Formula  Space group  Case  Method  Remark  Result  expt.
NaCl-type CsF  -  -  DFT-r2SCAN  -  harmonic average of the effective mass of holes over crystal directions 1.966 m_0  -
GaAl$_{5}$N$_{3}$As$_{3}$  No. 156  -  DFT-r2SCAN  -  density 4.063 g/cc; average nearest-neighbour interatomic distance 2.079 Å; cell length a 3.533 Å; unit-cell edge length c 17.82 Å; average nearest-neighbor distance at the 4-coordinate N site 2.054 Å  -
CdScInO4  R3m  -1.5% uniaxial strain along [0001]  DFT-PBE  doubtful  harmonic average of the effective mass of holes over crystal directions 2.423 m_0  -
ordered PtSe$_{0.5}$Te$_{1.5}$  No. 12  -  rev-vdW-DF2  -  electronic density of states near the Fermi level (within about 0.4 eV) 0.351 states/eV per atom; energy relative to the ordered Cm structure -3.829 meV/atom  -
Re$_{2}$MoO$_{9}$  No. 123  biaxially strained by +4.5% in the (110) plane  DFT (LDA)  -  strain perpendicular to the (110) plane -3.514 %  -
ordered Ga$_{0.4}$Al$_{0.6}$Sb  No. 119  -  DFT-r2SCAN  -  calculated minimum vertical band gap 0.954 eV  -
tetragonal double perovskite Sr$_{2}$IrCoO$_{6}$  -  -  DFT-PBE  -  magnetization M 0.6 μ_B/atom  -
calcite-type AlBO$_{3}$  No. 167  biaxially strained by +3% in the (0001) plane  DFT-r2SCAN  -  cell volume per atom 8 Å3/atom  unstrained AlBO3 (R-3c): volume = 7.91 Å³/atom (diffraction)